According to DFT-LDA, lanthanum sesquioxide (La<sub>2</sub>O<sub>3</sub>) (P-3m1) (-2.4% biaxial strain parallel to (10-10)) has a lattice constant c of 5.805 Å, a density of 7.104 g/cm³, a mean distance to the nearest neighbour of 2.386 Å, a shortest distance from O to its first shell of neighbours of 2.334 Å, a longest distance from O to its first shell of neighbours of 2.762 Å and a strain normal to the (10-10) plane of 2.847 %. Measurements on La2O3 (P-3m1 lanthanum oxide) find a = 3.937, c = 6.132 Å (powder XRD). Measurements on unstrained La2O3 (P-3m1) find a density of 6.5 g/cm³.

At the DFT (PBE) level, La-438 (La<sub>4</sub>Ni<sub>3</sub>O<sub>8</sub>) (I4/mmm) (+2% biaxial strain parallel to (100)) shows a lattice constant c of 26.85 Å, a density of 6.702 g/cm³, a mean distance to the nearest neighbour of 2.161 Å, a shortest distance from La to its first shell of neighbours of 2.375 Å, a longest distance from La to its first shell of neighbours of 2.692 Å and a strain normal to the (100) plane of -1.265 %. In the lab, unstrained La4Ni3O8 (I4/mmm) shows a = 3.971, c = 26.106 Å (diffraction).

According to r2SCAN meta-GGA, BaMgAsF (P4/nmm) (remark: doubtful) has a lattice constant c of 9.596 Å. Experimentally, it has a = 4.386, c = 9.592 Å (LaOAgS-type (1111) tetragonal, 293 K, powder XRD).

At the DFT (PBEsol) level, CuO (P42/mmc) (+4.5% biaxial strain in the (100) plane) shows a lattice constant c of 5.356 Å, a density of 5.844 g/cm³, a mean distance to the nearest neighbour of 1.962 Å, a shortest distance from O to its first shell of neighbours of 1.945 Å, a longest distance from O to its first shell of neighbours of 2.010 Å and a strain normal to the (100) plane of -4.300 %. Experiment gives unstrained CuO (tenorite, C2/c) a density of 6.51 g/cm³ (calculated from unit cell).

According to DFT (PBE), SnCd<sub>2</sub>Se<sub>3</sub> (I4/mmm) (-1.2% biaxial strain parallel to (100)) has a lattice constant c of 17.23 Å, a density of 6.502 g/cm³, a mean distance to the nearest neighbour of 2.834 Å, a shortest distance from Se to its first shell of neighbours of 2.796 Å, a longest distance from Se to its first shell of neighbours of 2.934 Å and a strain normal to the (100) plane of 1.169 %.

According to r2SCAN meta-GGA, V5B2Si (I4/mcm) (+1.6% biaxial strain in the (100) plane) has a lattice constant c of 10.88 Å, a density of 5.556 g/cm³, a mean distance to the nearest neighbour of 2.180 Å, a shortest distance from Si to its first shell of neighbours of 2.469 Å, a longest distance from Si to its first shell of neighbours of 2.720 Å and a strain normal to the (100) plane of -0.679 %. Measurements on unstrained V5B2Si (T2, I4/mcm) find a = 5.81, c = 10.79 Å (X-ray powder diffraction).

At the DFT (PBEsol) level, CaAg<sub>2</sub>GeO<sub>4</sub> (I-42m) (+0.8% uniaxial strain parallel to [100]) shows a lattice constant c of 9.803 Å, a density of 5.415 g/cm³, a mean distance to the nearest neighbour of 1.965 Å, a shortest distance from Ge to its first shell of neighbours of 1.772 Å, a longest distance from Ge to its first shell of neighbours of 1.772 Å and a mean transverse strain of -0.366 %.

At the DFT (PBE) level, Cs<sub>2</sub>Sn<sub>2</sub>Cl<sub>3</sub>Br<sub>3</sub> (P-4m2) (+1.2% uniaxial strain parallel to [100]) shows a lattice constant c of 11.52 Å, a density of 3.619 g/cm³, a mean distance to the nearest neighbour of 3.108 Å, a shortest distance from Cs to its first shell of neighbours of 3.996 Å, a longest distance from Cs to its first shell of neighbours of 4.199 Å and a mean transverse strain of -0.183 %.

According to DFT (PBE), MnFe2 (P-3m1) (-1.5% biaxial strain in the (10-10) plane) has a lattice constant c of 2.394 Å, a density of 8.313 g/cm³, a mean distance to the nearest neighbour of 2.394 Å, a shortest distance from Mn to its first shell of neighbours of 2.394 Å, a longest distance from Mn to its first shell of neighbours of 2.470 Å and a strain normal to the (10-10) plane of 1.238 %.

According to r2SCAN meta-GGA, Ge<sub>2</sub>SiN<sub>4</sub> (I-42d) (-0.75% biaxial strain parallel to (100)) has a lattice constant c of 6.565 Å, a density of 5.126 g/cm³, a mean distance to the nearest neighbour of 1.766 Å, a shortest distance from Si to its first shell of neighbours of 1.734 Å, a longest distance from Si to its first shell of neighbours of 1.737 Å and a strain normal to the (100) plane of 0.790 %.

At the DFT (PBEsol) level, Ba<sub>2</sub>TiSnO<sub>6</sub> (P4/mmm) (+0.8% biaxial strain parallel to (100)) shows a lattice constant c of 8.162 Å, a density of 6.588 g/cm³, a mean distance to the nearest neighbour of 2.171 Å, a shortest distance from Sn to its first shell of neighbours of 2.023 Å, a longest distance from Sn to its first shell of neighbours of 2.121 Å and a strain normal to the (100) plane of -0.520 %.

At the DFT (PBEsol) level, ordered GaAs<sub>0.2</sub>Sb<sub>0.8</sub> (R3m) (-1% biaxial strain parallel to (10-10)) shows a lattice constant c of 51.64 Å, a density of 5.597 g/cm³, a mean distance to the nearest neighbour of 2.572 Å, a shortest distance from As to its first shell of neighbours of 2.443 Å, a longest distance from As to its first shell of neighbours of 2.564 Å and a strain normal to the (10-10) plane of 0.686 %.

At the DFT (PBEsol) level, tungsten monophosphide (WP) (I4<sub>1</sub>md) (+1% uniaxial strain parallel to [100]) shows a lattice constant c of 11.07 Å, a density of 12.43 g/cm³, a mean distance to the nearest neighbour of 2.452 Å, a shortest distance from W to its first shell of neighbours of 2.451 Å, a longest distance from W to its first shell of neighbours of 2.462 Å and a mean transverse strain of -0.339 %. Experiment gives unstrained WP (Pnma) a density of 12.4 g/cm³.

According to DFT (PBEsol), HfNbO4 (P-4m2) (uniaxial [100] strain of -4.5%) has a lattice constant c of 5.071 Å, a density of 8.946 g/cm³, a mean distance to the nearest neighbour of 2.037 Å, a shortest distance from O to its first shell of neighbours of 2.008 Å, a longest distance from O to its first shell of neighbours of 2.618 Å and a mean transverse strain of 1.538 %.

According to r2SCAN meta-GGA, monostrontium ruthenate (SrRuO<sub>3</sub>) (I4/mcm) (+1.2% uniaxial strain parallel to [100]) has a lattice constant c of 7.967 Å, a density of 6.419 g/cm³, a mean distance to the nearest neighbour of 2.105 Å, a shortest distance from Ru to its first shell of neighbours of 1.988 Å, a longest distance from Ru to its first shell of neighbours of 1.992 Å and a mean transverse strain of -0.359 %. Measurements on unstrained SrRuO3 (orthorhombic, Pnma) find a density of 6.484 g/cm³.

At the r2SCAN meta-GGA level, ordered Cd<sub>0.5</sub>Zn<sub>0.5</sub>S (P3m1) (-1.2% biaxial strain parallel to (10-10)) shows a lattice constant c of 26.00 Å, a density of 4.537 g/cm³, a mean distance to the nearest neighbour of 2.390 Å, a shortest distance from Cd to its first shell of neighbours of 2.490 Å, a longest distance from Cd to its first shell of neighbours of 2.519 Å and a strain normal to the (10-10) plane of 1.212 %.